Formula & Space group & Case & Functional & Remark & Result & experimental value \\
\hline
alpha-quartz silica & P3$_{2}$21 & -2% (0001) biaxial strain & PBE & - & volume per atom 13 Å³ per atom & unstrained SiO2 (P3221): volume = 12.56 Å³/atom (298 K, diffraction) \\
tetragonal KMgYN$_{2}$ & P-4m2 & - & LDA & - & volume per atom 21 Å³ per atom & - \\
hexagonal WVN$_{2}$ & P6$_{3}$/mmc & - & PET-OMat-S (machine-learned potential) & - & enthalpy of formation -0.8 eV/atom & - \\
Ta3VS10 & P4mm & on the lattice of Ta3NbS10 & PBE & - & total magnetic moment per atom 0.1 Bohr magnetons per atom & - \\
GeSSe & - & sheet, on the lattice of SnSSe & HSE06@PBE & - & calculated energy band gap 1.1 eV & - \\
rhombohedral Ga$_{5}$AlN$_{6}$ & R3 & - & PBE & - & enthalpy of formation -0.6 eV/atom & - \\
In3Sb & Pmm2 & - & PBE & - & enthalpy of formation 0.0 eV/atom & - \\
Sn3ZnO4 & Pmm2 & -0.75% biaxial strain in the (001) plane & PBE+D3(BJ) & - & calculated minimum direct band gap 1.666 eV & - \\
hexagonal NaHgP & P6$_{3}$mc & - & PBEsol & - & C44 4.33 GPa; ν$_{VRH}$ 0.323 & - \\
Ga2TaNbO8 & I-4m2 & - & LDA & - & theoretical density 6.927 g/cc; mean distance to the closest neighbouring atom 1.832 angstrom; cell parameter a 6.391 angstrom; lattice parameter c 6.354 angstrom; ⟨d⟩ from the Ga site to its 4 NNs 1.797 angstrom & - \\
tetragonal ordered In$_{0.5}$Ga$_{0.5}$S & P4/mmm & - & r2SCAN+D3(BJ) & - & enthalpy of formation -0.5 eV/atom & - \\
monoclinic TiTa$_{5}$Ru$_{6}$ & P2/m & - & SCAN & doubtful: it includes the strain energy of another functional's geometry & enthalpy of formation -0.5 eV/atom & - \\
rhombohedral ordered Ge$_{1.5}$Si$_{1.5}$N$_{4}$ & R-3m & uniaxial [0001] strain of +2.4% & PET-OMAD-S (machine-learned potential) & - & E(ε) − E(0) 9.519 meV atom⁻¹; uniaxial stress (tension positive) 13.92 GPa & - \\
tetragonal ordered W$_{0.5}$Mo$_{0.5}$Ge$_{0.25}$Si$_{1.75}$ & P4mm & - & PET-OMat-S (machine-learned potential) & - & softest optical mode frequency at q = 0 (negative if unstable) 80.64 cm-1 & - \\
rhombohedral SrCu$_{3}$AuSb$_{2}$ & R3m & - & MACE-MPA-0 (machine-learned potential) & - & C11 109.4 GPa; C12 50.51 GPa; C13 45.63 GPa; C33 82.50 GPa; C44 -14.33 GPa & - \\
tetragonal Ba$_{3}$TaHf$_{2}$O$_{9}$ & P4/mmm & - & WC & doubtful & DOS near E$_{F}$ (about ±0.4 eV) 0.148 states/eV per atom & - \\
monoclinic AuAlSSe & Cc & - & r2SCAN & - & ⟨d⟩ from the Au site to its 4 NNs 2.729 angstrom & - \\
rhombohedral ordered Sn$_{0.5}$Ge$_{0.5}$Te & R-3m & uniaxial [11-20] strain of +2% & PBEsol & - & E(ε) − E(0) 2.262 meV atom⁻¹; uniaxial stress (tension positive) 1.243 GPa & - \\
monoclinic CuCrHfSe$_{4}$ & P2/m & - & SCAN & - & largest atomic spin magnetic moment 3.044 μB & - \\
Sc2GeSi & Amm2 & -0.5% biaxial strain in the (001) plane & MACE-MPA-0 (machine-learned potential) & - & volume per atom 18 Å³ per atom & - \\
hexagonal NbMoN$_{2}$ & P-6m2 & -2% (0001) biaxial strain & PW91 & - & volume per atom 10 Å³ per atom & - \\
monoclinic KFeSe$_{2}$ & C2/c & - & PBE & - & total magnetic moment per atom 0.0 Bohr magnetons per atom & - \\
ordered MoSSe$_{0.5}$Te$_{0.5}$ & - & nanosheet & RPBE & doubtful & ionization energy 4.7 eV & - \\
trigonal ordered Hg$_{0.25}$Zn$_{0.75}$Se & P3m1 & - & r2SCAN & - & volume per atom 24 Å³ per atom & - \\
cubic Rb$_{3}$MoI$_{6}$ & Fm-3m & under an applied pressure of 15 GPa & r2SCAN+rVV10 & - & calculated energy band gap 1.1 eV & - \\
hexagonal WOSe & P-6m2 & - & rev-vdW-DF2 & - & softest optical mode frequency at q = 0 (negative if unstable) 16.56 cm-1 & - \\
hexagonal LaRu$_{3}$Si$_{2}$ & P6/mmm & +2% (10-10) biaxial strain & PBE+SOC & - & calculated energy band gap 0.0 eV & unstrained LaRu3Si2 (phase not stated): band gap = 0 eV (a metal, no gap) \\
orthorhombic TiNbSi$_{4}$ & F222 & - & PBE & - & volume per atom 14 Å³ per atom & - \\
Mn3GaN & Pm-3m & - & PBE & - & volume per atom 11 Å³ per atom & volume = 11.85 Å³/atom (diffraction) \\
tetragonal Cs$_{3}$CuF$_{5}$ & P4/mbm & uniaxially strained by +3% along [110], zero transverse strain & r2SCAN & - & largest atomic spin magnetic moment 0.708 μB; E(ε) − E(0) 1.642 meV atom⁻¹; uniaxial stress (tension positive) 1.121 GPa & - \\
monoclinic ordered W$_{0.8}$Mo$_{0.2}$C & Cm & under an applied pressure of 20 GPa & PET-MAD-S 1.6 (machine-learned potential) & - & volume per atom 10 Å³ per atom & - \\
cubic perovskite strontium titanate & - & +2% (001) biaxial strain & LDA (VWN) & - & calculated minimum direct band gap 2.048 eV & unstrained SrTiO3 (cubic perovskite, Pm-3m): smallest direct gap = 3.77 eV (single crystal, 300 K, spectroscopic ellipsometry) \\